We ran vdW-DF2 on NbO2 [C2/m] and found that its volume is 14.5 Å³ per atom. In experiments on NbO2 (I41/a), the volume is 11.69 Å³/atom (diffraction). We ran PBEsol on VTaTe4 [P2/m] (in the unit cell of VPtTe4) and found that its mean distance to the nearest neighbour is 2.727 Å and its mean distance from the Ta site to its 6 nearest neighbours is 2.776 Å. We ran PBEsol on Zn2SSe [P-4m2] and found that its density is 4.830 g/cm³, its mean distance to the nearest neighbour is 2.361 Å, its lattice constant a is 3.888 Å, its lattice constant c is 5.499 Å and its mean distance from the Zn site to its 4 nearest neighbours is 2.382 Å. When GaAlO3 [R3c] (under biaxial strain of -2% in the (0001) plane) is calculated with HSE06@PBE, the theoretical band gap is 5.64 eV. When GaAlO3 (alloy, R-3c) is measured, the band gap is 6.45 eV (film, XPS energy-loss onset). We ran LDA on Be2BiBr [P3m1] (remark: doubtful; without LO-TO splitting) and found that its top optical phonon is 505 cm⁻¹. When AlBN2 [P3m1] (-3% equibiaxial strain in (0001), other strain components zero) is calculated with PBEsol, the lowest optical phonon at the zone centre (negative if imaginary) is 139.2 cm⁻¹. We ran PBE on SrVPb2 [I4/mmm] and found that its density of states within about 0.2 eV of the Fermi level is 0.930 states/eV per atom. We ran revPBE on bismuth nickelate [R3c] and found that its volume is 11.9 Å³ per atom.